DFT results

MoVP2I2 (P-6m2), 0.5 GPa / rev-vdW-DF2 / lattice constant a: 3.640 Å / lattice constant c: 12.26 Å / density: 5.458 g/cm³ / mean distance to the nearest neighbour: 2.545 Å / shortest distance from P to its first shell of neighbours: 2.240 Å / longest distance from P to its first shell of neighbours: 2.381 Å
GaAlAs2 (P3m1), at 1 GPa / PBE / lattice constant a: 4.028 Å / lattice constant c: 13.25 Å / density: 4.396 g/cm³ / mean distance to the nearest neighbour: 2.470 Å / shortest distance from Al to its first shell of neighbours: 2.466 Å / longest distance from Al to its first shell of neighbours: 2.479 Å
InScPI (P4mm) / rev-vdW-DF2 / lattice constant a: 3.688 Å / lattice constant c: 8.815 Å / density: 4.400 g/cm³ / mean distance to the nearest neighbour: 2.854 Å
Mg7V (I4/mmm), +1.2% biaxial strain parallel to (110) / PBE / lattice constant a: 6.270 Å / lattice constant c: 8.818 Å / density: 2.118 g/cm³ / mean distance to the nearest neighbour: 3.105 Å / shortest distance from Mg to its first shell of neighbours: 3.105 Å / longest distance from Mg to its first shell of neighbours: 3.148 Å
CdSn3Cu2O6 (P4mm), -2.25% biaxial strain parallel to (001) / PBE+D3(BJ) / lattice constant a: 3.798 Å / lattice constant c: 12.09 Å / density: 6.588 g/cm³ / mean distance to the nearest neighbour: 2.082 Å / shortest distance from Sn to its first shell of neighbours: 2.203 Å / longest distance from Sn to its first shell of neighbours: 2.278 Å
Ti3Se2O4 (C2), -3% biaxial strain parallel to (001) / PBE / lattice constant a: 5.738 Å / lattice constant b: 11.06 Å / lattice constant c: 6.959 Å / density: 2.754 g/cm³ / mean distance to the nearest neighbour: 1.938 Å / shortest distance from Se to its first shell of neighbours: 2.411 Å
Hf2ZrNbO8 (P-4m2) / PBEsol / lattice constant a: 3.554 Å / lattice constant c: 10.20 Å / density: 8.619 g/cm³ / mean distance to the nearest neighbour: 2.052 Å
ferroelectric LiNbO3 (R3c), at 1.5 GPa / PBEsol / lattice constant a: 5.110 Å / lattice constant c: 13.78 Å / density: 4.726 g/cm³ / mean distance to the nearest neighbour: 1.912 Å / shortest distance from Li to its first shell of neighbours: 2.030 Å / longest distance from Li to its first shell of neighbours: 2.229 Å; vs measured: LiNbO3 (trigonal, R3c) at ambient pressure: density = 4.64 g/cm³ (X-ray density); LiNbO3 (trigonal, distorted ilmenite type, R3c) at ambient pressure: a = 5.147, c = 13.856 Å (single crystal)
Ba3VO4F (I4/mcm) / PBE+U / lattice constant a: 7.263 Å / lattice constant c: 12.17 Å
La4InSnGe4 (P4/m) / PBE / lattice constant a: 7.740 Å / lattice constant c: 4.459 Å / density: 6.711 g/cm³ / mean distance to the nearest neighbour: 2.903 Å
LiInF4 (R-3m), 2.5 GPa / PBE / lattice constant a: 3.819 Å / lattice constant c: 16.68 Å / density: 4.676 g/cm³ / mean distance to the nearest neighbour: 2.109 Å / mean distance from the In site to its 8 nearest neighbours: 2.221 Å
W3Mo2 (C2/m), -2% biaxial strain parallel to (010) / PBE / lattice constant a: 12.84 Å / lattice constant b: 4.568 Å / lattice constant c: 2.697 Å / density: 15.76 g/cm³ / mean distance to the nearest neighbour: 2.695 Å / shortest distance from Mo to its first shell of neighbours: 2.692 Å
NaGaSiO4 (I212121), at 3 GPa / r2SCAN / lattice constant a: 6.056 Å / lattice constant b: 7.030 Å / lattice constant c: 7.339 Å / density: 3.929 g/cm³ / mean distance to the nearest neighbour: 1.746 Å / mean distance from the Na site to its 4 nearest neighbours: 2.201 Å
Mo2SSe2Te (P3m1) / r2SCAN+D3(BJ) / lattice constant a: 3.325 Å / lattice constant c: 26.20 Å / density: 6.747 g/cm³ / mean distance to the nearest neighbour: 2.521 Å
HfZrNbN3 (Imm2), ε_[100] = +2%, uniaxial / PBEsol / lattice constant a: 3.228 Å / lattice constant b: 4.454 Å / lattice constant c: 9.438 Å / density: 9.902 g/cm³ / mean distance to the nearest neighbour: 2.219 Å / shortest distance from Hf to its first shell of neighbours: 2.205 Å
MoReSe4, two-dimensional (2D) nanosheet / PBEsol / lattice constant a: 3.186 Å / lattice constant b: 5.678 Å / mean distance to the nearest neighbour: 2.502 Å / height between the outermost atoms: 3.583 Å / shortest distance from Se to its first shell of neighbours: 2.484 Å / longest distance from Se to its first shell of neighbours: 2.575 Å
wurtzite BP (P63mc), -1.5% uniaxial strain along [11-20] / PBE / lattice constant a: 3.191 Å / lattice constant c: 5.307 Å / density: 2.991 g/cm³ / mean distance to the nearest neighbour: 1.949 Å / shortest distance from B to its first shell of neighbours: 1.949 Å / longest distance from B to its first shell of neighbours: 1.983 Å; vs measured: unstrained BP (sphalerite, F-43m): density = 2.89 g/cm³ (300 K, pycnometry)
Cd3CTe (Pmmm), at 4 GPa / PBE / lattice constant a: 3.706 Å / lattice constant c: 6.906 Å / density: 7.155 g/cm³ / mean distance to the nearest neighbour: 2.406 Å / change in volume: -6.719 %
beta-lithium aluminide (Fd-3m), 4 GPa / r2SCAN / lattice constant a: 6.188 Å / density: 1.902 g/cm³ / mean distance to the nearest neighbour: 2.680 Å / shortest distance from Al to its first shell of neighbours: 2.680 Å / longest distance from Al to its first shell of neighbours: 2.680 Å / change in volume: -6.514 %; vs measured: LiAl (δ, Fd-3m) at ambient pressure: a = 6.38 Å (precipitate in Al-Li alloys); LiAl (δ, cubic, Fd-3m) at ambient pressure: density = 1.725 g/cm³
K3B2Nb3O12 (P31m), +1.6% biaxial strain parallel to (0001) / PBEsol / lattice constant a: 8.945 Å / lattice constant c: 3.870 Å / density: 3.775 g/cm³ / mean distance to the nearest neighbour: 1.854 Å / shortest distance from K to its first shell of neighbours: 2.835 Å / longest distance from K to its first shell of neighbours: 3.337 Å; vs measured: unstrained K3B2Nb3O12 (P31m): a = 8.753, c = 3.966 Å (diffraction)
EuSr2AlBi3 (Cmce) / PBE+U / lattice constant a: 20.98 Å / lattice constant b: 7.075 Å / lattice constant c: 13.88 Å
In3GaAlSb5 (Cm), +3% biaxial strain parallel to (100) / PBE / lattice constant a: 15.15 Å / lattice constant b: 4.719 Å / lattice constant c: 11.53 Å / density: 4.956 g/cm³ / mean distance to the nearest neighbour: 2.777 Å / shortest distance from Ga to its first shell of neighbours: 2.703 Å
PdNi3Si4 (Pm), +1.2% uniaxial strain along [001] / PBEsol / lattice constant a: 5.246 Å / lattice constant b: 3.327 Å / lattice constant c: 5.762 Å / density: 6.520 g/cm³ / mean distance to the nearest neighbour: 2.301 Å / shortest distance from Pd to its first shell of neighbours: 2.360 Å
27R-SiC (R3m), +3.6% uniaxial strain along [1-100] / PBEsol / lattice constant a: 3.156 Å / lattice constant c: 67.77 Å / density: 3.142 g/cm³ / mean distance to the nearest neighbour: 1.893 Å / shortest distance from Si to its first shell of neighbours: 1.891 Å / longest distance from Si to its first shell of neighbours: 1.926 Å; vs measured: unstrained SiC (27R, R3m): a = 3.08, c = 68 Å, density = 3.21 g/cm³